Simulation summary

r2SCAN gives Sc2Zn [No. 63] a mean density of states in a window of roughly ±0.2 eV centred on EF of 0.967 states/eV per atom.

PET-MAD-S 1.6 (machine-learned potential) gives Ca2PtSe [No. 123] a C44 of 16.30 GPa, a VRH Poisson's ratio of 0.274, a polycrystalline P-wave velocity of 3.806 km/s, a S-wave velocity of the polycrystalline material of 2.124 km/s and a Debye temperature derived from elastic moduli of 239.7 K.

PBEsol predicts that AgIn3Sb2Te2 [No. 115] has a Hill-averaged shear modulus GH of 16.87 GPa, an aggregate Young's modulus Y (VRH) of 44.79 GPa, a C11 of 70.21 GPa, a C12 of 24.26 GPa, a C13 of 36.10 GPa and a C33 of 57.01 GPa.

MS1 predicts that KCaAs [No. 129] has a V/N of 34.2 Å³ per atom.

optPBE-vdW gives Sn2TiS3Se3 [No. 156] a ΔHf of -0.68 eV per atom.

PET-OMat-S (machine-learned potential) predicts that beta-Si3N4 [No. 176] has a V/N of 10.6 Å³ per atom. Measurements on it find a volume of 10.39 Å³/atom (150 K, diffraction).

HSE06+BSE predicts that NbAsO5 [P4/n] has a ground-state direct-exciton binding energy of 1.219 eV and an index of refraction at 589 nm (excitons included) of 2.069.

LDA predicts that Ti2V2W3 [No. 166] has a calculated band gap of 0.00 eV.

HSE06 gives GaSbTa2O8 [No. 3] a calculated band gap of 3.18 eV.

HSE06+D3(BJ) gives IBr [P21/c] (remark: doubtful: it relaxed to a cell whose proportions differ from the given one's by over 8%) a ΔHf of -0.44 eV per atom. In the lab, IBr (Cmc21) shows a formation enthalpy of -2.5 kcal/mol (from solid iodine and liquid bromine, calorimetry).

r2SCAN gives zinc blende MgSe [No. 216] (+2.4% biaxial strain in the (111) plane) a lattice parameter a of 6.007 Å, a D_calc of 3.168 g cm⁻³, an average distance from each atom to its closest neighbor of 2.581 Å, a shortest Se–neighbor distance in the first coordination shell of 2.581 Å, a distance from Se to its farthest first-shell neighbor of 2.609 Å and a strain component in the direction normal to (111) of -1.808 %. Measurements on unstrained MgSe (rock salt, Fm-3m) find a density of 4.21 g/cm³.

r2SCAN predicts that ZnAl2S4 [No. 111] has an ω_max(Γ) of the simulation cell of 478.3 1/cm.